compound & space group & system & experiment & theory & V/N [A^3/atom] \\
\hline
PtW & P4/mmm & uniaxial [110] strain of -4.5% & - & EAM (force field) & 16.7 \\
Zn$_{5}$MgS$_{6}$ & Cm & - & - & PBE & 20.7 \\
ScIn$_{3}$O$_{6}$ & R3 & (0001) biaxial strain, ε = -3% & - & PBE & 12.6 \\
SnSiGe2 & R3m & - & - & PBE & 26.3 \\
Mg3Zn5O8 & Pm & +1% uniaxial strain along [001] & - & PBEsol & 11.9 \\
PdCo & R$\bar{3}$m & uniaxial [0001] strain of +2.25% & - & PET-OMat-S (machine-learned potential) & 13.5 \\
FeB-type titanium monosilicide & - & (010) biaxial strain, ε = +1.6% & - & PET-MAD-S 1.6 (machine-learned potential) & 15.1 \\
aluminum trichloride & C2/m & - & volume = 22.09 Å³/atom (diffraction) & PBEsol+D3 & 21.3 \\
wurtzite GaP & P63mc & - & GaP (F-43m): volume = 20.24 Å³/atom (diffraction) & r2SCAN & 20.3 \\
SnHfO$_{4}$ & Cmmm & (001) biaxial strain, ε = +1% & - & PBE & 12.8 \\
GaAu$_{2}$Ag & F$\bar{4}$3m & - & - & RPBE & 18.6 \\
Ga2MoO6 & P42/mnm & - & - & WC & 10.4 \\
zirconium pentatelluride & Cmcm & - & - & LDA & 32.4 \\
PdSrO$_{2}$ & P4/mmm & - & - & PBE & 14.8 \\
SiGe & P6$_{3}$/mmc & - & - & MACE-MPA-0 (machine-learned potential) & 18.4 \\
HfZr2Zn & Fm-3m & - & - & PBE & 20.4 \\